* ordered Sn₀.₂₅Ge₀.₇₅Se (space group #6), +2% uniaxial strain along [100], other dimensions held: HSE06@PBE calculated bandgap energy 1.19 eV
* Bi₂RuVO₆ (space group #123), at 8 GPa: r2SCAN (remark: doubtful) density of electronic states g(E) within roughly 0.2 eV on either side of the Fermi level 0.487 states/eV per atom, spin polarization P close to the Fermi level 82.18 %, max. atomic spin moment ms 1.113 μ_B
* ordered W₀.₅Mo₀.₅S₂ (space group #164): r2SCAN calculated bandgap energy 0.96 eV; vs experimental value: W0.5Mo0.5S2 (alloy, P63/mmc): band gap 1.4 eV (photoluminescence at ambient conditions)
* K2TiMoS6 (space group P4/mmm), at 6 GPa: LDA density of electronic states g(E) within roughly 0.2 eV on either side of the Fermi level 0.480 states/eV per atom
* Ti₂CN (space group #166), +3% uniaxial strain along [1-100]: PBE density of electronic states g(E) within roughly 0.2 eV on either side of the Fermi level 0.344 states/eV per atom, ⟨vF⟩ 5.774 10⁵ m/s, strain-induced change in total energy 11.68 meV/atom, axial stress under uniaxial loading (tensile positive) 12.94 GPa
* cadmium metastannate (space group #12), +2.4% uniaxial strain along [010]: PBE calculated bandgap energy 0.66 eV; vs experimental value: unstrained CdSnO3 (Pnma): band gap 3.0 eV (powder)
* antimony pentaselenide (space group #14): PBEsol average Se-site bond length (first coordination sphere) 2.650 Å
* ordered Na₂MgSe₀.₅S₁.₅ (space group #42): WC calculated direct gap Eg,dir 2.569 eV
* TaPt₂Te₆ (space group #12), at 4.5 GPa: LDA average volume per atom 23.8 Å^3/atom
* ordered Sb₀.₅P₀.₅AsGa (space group #44): PBEsol formation energy per atom 0.01 eV per atom
* CdHgZnTe₃ (space group #44), -3% biaxial strain in the (001) plane: PBEsol+U calculated bandgap energy 0.19 eV
* magnesium telluride (space group #194), at 4 GPa: PBE+D3(BJ) calculated direct gap Eg,dir 0.684 eV; vs experimental value: MgTe (F-43m) at ambient pressure: band gap 3.6 eV